Calculations on the (100) surface of Nb5Ni [Cmmm] (d_slab = 9.1 Å) with r²SCAN yield a surface energy σ of 2.23 J/m².
As measured, GeO6PbTe (P312) has a = 5.088, c = 5.448 Å (trigonal layered, ordered Ge/Te octahedra, powder X-ray diffraction). Calculations on GeO6PbTe [P312] with r²SCAN yield a unit-cell edge length a of 5.102 Å and a lattice parameter c of 5.481 Å.
With MS1, we obtain for B incorporated on the Si sublattice (site 4 of 5) in C8Si5Ti3 [Pm] (1 in every 10 substituted) a net magnetic moment of the simulation cell (spin only) of 0.999 Bohr magnetons and a maximum spin magnetic moment on a single atom of 0.316 Bohr magnetons.
With r²SCAN, we obtain for the (100) surface of AsCo2PSr [I4mm] (d_slab = 5.7 Å) an average DOS within approximately ±0.2 eV of the Fermi level of 0.534 states/eV per atom, a spin polarization near the Fermi level of -43.26 % and a maximum spin magnetic moment on a single atom of 0.938 Bohr magnetons.
With PET-OMat-S (machine-learned potential), we obtain for ordered Ba0.5Sr0.5Ga3Al0.75In0.25 [I4mm] a formation enthalpy of -0.39 eV atom⁻¹.
Calculations on Pt substituting for Pd (site 3 of 4) in TiPd9Al2 [P4/mmm] (1 in 36) with SevenNet-0 (machine-learned potential) yield an energy of substitution of -0.21 eV.
With GGA-PBEsol, we obtain for the (110) surface of CdO3Zn2 [I4/mmm] (d_slab = 6.7 Å) an electron affinity (EA) of 4.66 eV.
With HSE, we obtain for a neutral H interstitial in B2O6PbRa [R-3] (supercell of 40 atoms) a maximum change in position of a host atom of 0.132 Å.
Calculations on Se incorporated on the Te sublattice in Ag3BaTe3 [R-3] (1 in every 12 substituted) with MACE-MPA-0 (machine-learned potential) yield an energy of substitution of -0.19 eV.
With r2SCAN+SOC, we obtain for the (100) surface of NbTa3V [C2/m] (d_slab = 13.2 Å) an average DOS within approximately ±0.2 eV of the Fermi level of 1.466 states/eV per atom.
With HSE, we obtain for the (100) surface of Ni4Sb2Y [P4_2/mnm] (d_slab = 11.1 Å) a vacuum work function of 4.17 eV.
With GGA-PBEsol, we obtain for the (11-20) surface of As2BeK2Rb2 [R-3m] (d_slab = 8.5 Å) a surface energy σ of 0.32 J/m².